With MACE-MPA-0+D3(BJ) (machine-learned potential), we obtain for SnAl$_{2}$ZnO$_{6}$ (#164) a Hill shear modulus of 62.41 GPa, a Hill Young's modulus E$_{H}$ of 161.3 GPa, a single-crystal elastic constant C11 of 282.9 GPa, a single-crystal elastic constant C12 of 125.7 GPa, a single-crystal elastic constant C13 of 77.21 GPa and a single-crystal elastic constant C33 of 137.7 GPa.
With r²SCAN, we obtain for Cd$_{2}$MgSeSTe (#8) ((001) in-plane biaxial strain of +3%) a volume of 29.4 Å³ per atom.
With RPA@PBEsol, we obtain for Ru$_{2}$LiSi (#225) (remark: doubtful: it includes the strain energy of another functional's geometry) a heat of formation of -0.28 eV per atom.
Calculations on SnCuBa (#194) with r²SCAN yield a calculated VBM–CBM gap of 0.00 eV.
With GGA-PBEsol, we obtain for Hg$_{3}$S$_{2}$Se (#15) an electron band mass of 0.27 m0.
Calculations on Ga$_{2}$Si$_{2}$O$_{7}$ (#227) with r2SCAN+rVV10 yield an electron band mass of 0.31 m0.
With r2SCAN+D4, we obtain for Cd$_{2}$MgS$_{3}$ (#164) ((0001) in-plane biaxial strain of -1%) a ΔE vs. the undeformed cell of 2.089 meV per atom and a mean in-plane stress σ$_{∥}$ (positive = tensile) of -1.577 GPa.
With HSE, we obtain for GaPtPdTi (#216) (cell parameters taken from TiPdNiGa) a near-Fermi-level density of states (DOS, window half-width ≈ 0.2 eV) of 0.539 states/eV per atom and a mean magnitude of the group velocity on the Fermi surface of 4.348 10⁵ m/s.
With HSE06+D3(BJ), we obtain for Sn$_{3}$ZrTe$_{8}$ (#166) a near-Fermi-level density of states (DOS, window half-width ≈ 0.4 eV) of 0.393 states/eV per atom, a Hill shear modulus of 14.50 GPa, a Hill Young's modulus E$_{H}$ of 39.04 GPa, a single-crystal elastic constant C11 of 69.53 GPa, a single-crystal elastic constant C12 of 35.62 GPa and a single-crystal elastic constant C13 of 27.24 GPa.
Calculations on Lu$_{2}$Ba$_{2}$O$_{5}$ (#123) (pressure: 8 GPa) with GGA-PBEsol yield a calculated smallest direct gap of 2.183 eV.
Calculations on Ta2O5 (C2/m) with MS-PBEl (remark: doubtful: a label or description may not fit the structure that was computed) yield a heat of formation of -2.67 eV per atom. As measured, Ta2O5 (phase not stated) has a formation enthalpy of -2091.6 kJ/mol (298 K).
Calculations on ordered Sr$_{0.5}$Ca$_{1.5}$Ag$_{3}$In (#160) with PET-MAD-S 1.6 (machine-learned potential) yield a bulk modulus of 48 GPa.
Calculations on tetragonal HgSnZn2Te4 (I-4) with HSE yield a volume of 34.4 Å³ per atom.
Calculations on In$_{4}$NPAs$_{2}$ (#160) (uniaxial [1$\bar{1}$00] strain of +2%) with GGA-PBEsol yield a lowest optical phonon frequency at Γ (imaginary shown as negative) of 32.84 cm^-1.
Calculations on GaO (#71) with HSE yield a calculated smallest direct gap of 3.075 eV.
Calculations on WTiN$_{2}$ (#25) with LDA yield a heat of formation of -1.47 eV per atom.
With r2SCAN+SOC, we obtain for MnCrCaP$_{2}$ (#119) a near-Fermi-level density of states (DOS, window half-width ≈ 0.2 eV) of 0.461 states/eV per atom, a largest on-site spin moment of 2.176 μB and a maximum magnitude of the site-projected orbital moment of 0.019 μB.
With PET-OMat-S+D3(BJ) (machine-learned potential), we obtain for MgCd2ZnS4 (P-42m) a volume of 22.9 Å³ per atom.
With r²SCAN, we obtain for zinc blende BiGa a near-Fermi-level density of states (DOS, window half-width ≈ 0.4 eV) of 0.084 states/eV per atom, a Hill shear modulus of 23.63 GPa, a Hill Young's modulus E$_{H}$ of 59.81 GPa, a single-crystal elastic constant C11 of 64.64 GPa, a single-crystal elastic constant C12 of 31.49 GPa and a single-crystal elastic constant C44 of 29.97 GPa.
With r²SCAN, we obtain for AlLaCN$_{2}$O$_{2}$ (#156) a crystal density of 4.284 g/cc, an average nearest-neighbour interatomic distance of 1.683 angstrom, a unit cell dimension a of 3.616 angstrom, a cell parameter along the c axis of 8.143 angstrom and a mean bond length between the Al site and its 4 nearest neighbours of 2.043 angstrom.
With WC, we obtain for ZrTl$_{2}$Cl$_{4}$IBr (#8) (remark: doubtful: it includes the strain energy of another functional's geometry) an enthalpy of mixing ΔH$_{mix}$ from the C2/m end members Tl$_{2}$ZrCl$_{4}$Br$_{2}$ and Tl$_{2}$ZrCl$_{4}$I$_{2}$ of 1.082 meV per atom.
Calculations on Cs3TlF4 (R3m) (-2% biaxial strain in the (0001) plane) with GGA-PBEsol (remark: without LO-TO splitting) yield a highest optical phonon frequency at Γ of 204 cm^-1.
With HSE, we obtain for chalcopyrite-type CuPN$_{2}$ (uniaxial [001] strain of +2.4%) a calculated smallest direct gap of 3.811 eV.
Calculations on Cu$_{2}$MoMg (#123) with LDA yield a calculated VBM–CBM gap of 0.00 eV.
With LDA, we obtain for GaPtTiSc (#99) a heat of formation of -0.80 eV per atom.
With GGA-PBEsol, we obtain for Pt$_{3}$Ru$_{6}$NbTa$_{2}$ (#12) a calculated VBM–CBM gap of 0.00 eV.
With HSE, we obtain for In3AlSbAs3 (Cm) a calculated smallest direct gap of 0.479 eV, a harmonic average of the effective mass of holes over crystal directions of 0.104 m0, a Hill shear modulus of 30.70 GPa, a Hill Young's modulus E$_{H}$ of 78.16 GPa, a Poisson's ratio (Voigt–Reuss–Hill average) of 0.273 and a theoretical Vickers hardness (H$_{v}$, empirical model) of 4.636 GPa.
Calculations on L12 Mn$_{3}$Ge (+2.4% strain along [001], no Poisson relaxation) with PBEsol+DMFT yield a largest paramagnetic-state d-shell local moment at long times of 3.000 μB and a maximum equal-time d-shell moment of 3.309 μB.
Calculations on monoclinic PbSiS2Se2 (C2) with HSE yield a calculated VBM–CBM gap of 1.31 eV.
With rVV10, we obtain for Ga$_{2}$NiS$_{4}$ (#12) a heat of formation of -0.67 eV per atom.
Calculations on half-Heusler SnPtSc with PET-MAD-S 1.6 (machine-learned potential) yield a volume of 21.7 Å³ per atom. Measurements on SnPtSc (P-62c) find a volume of 19.13 Å³/atom (diffraction).
Calculations on BaAsH (#160) with r2SCAN-L yield a harmonic average of the effective mass of holes over crystal directions of 0.341 m0.